Simulation summary

MgCdZn₂Se₄ (I4̄2m, tetragonal) by hybrid DFT (HSE06) => calculated direct gap E_g^dir 2.43 eV
monoclinic Cu₂SiS₃ by r²SCAN+rVV10 => calculated direct gap E_g^dir 1.65 eV; vs measured: band gap 2.56 eV (powder)
FeZrSbO₆ (P2₁/c, monoclinic) by hybrid DFT (HSE06) => calculated direct gap E_g^dir 3.93 eV
AlS (R3m, rhombohedral) by hybrid DFT (HSE06) => calculated direct gap E_g^dir 3.30 eV
SrZn₂(AsO₄)₂ (P2₁/c, monoclinic) by hybrid DFT (HSE06) => calculated direct gap E_g^dir 5.10 eV, ρ_calc 4.18 g/cm³, formation energy ΔE_cp relative to the most competing phases -36 meV atom⁻¹
BiSb3O9 (P21/m) by hybrid DFT (HSE06) => calculated direct gap E_g^dir 3.84 eV
SrThBr6 (Pmma) by hybrid DFT (HSE06) => calculated direct gap E_g^dir 3.81 eV
Cu₄Mo₅O₁₇ (P1̄, triclinic) by r²SCAN+U => calculated direct gap E_g^dir 1.29 eV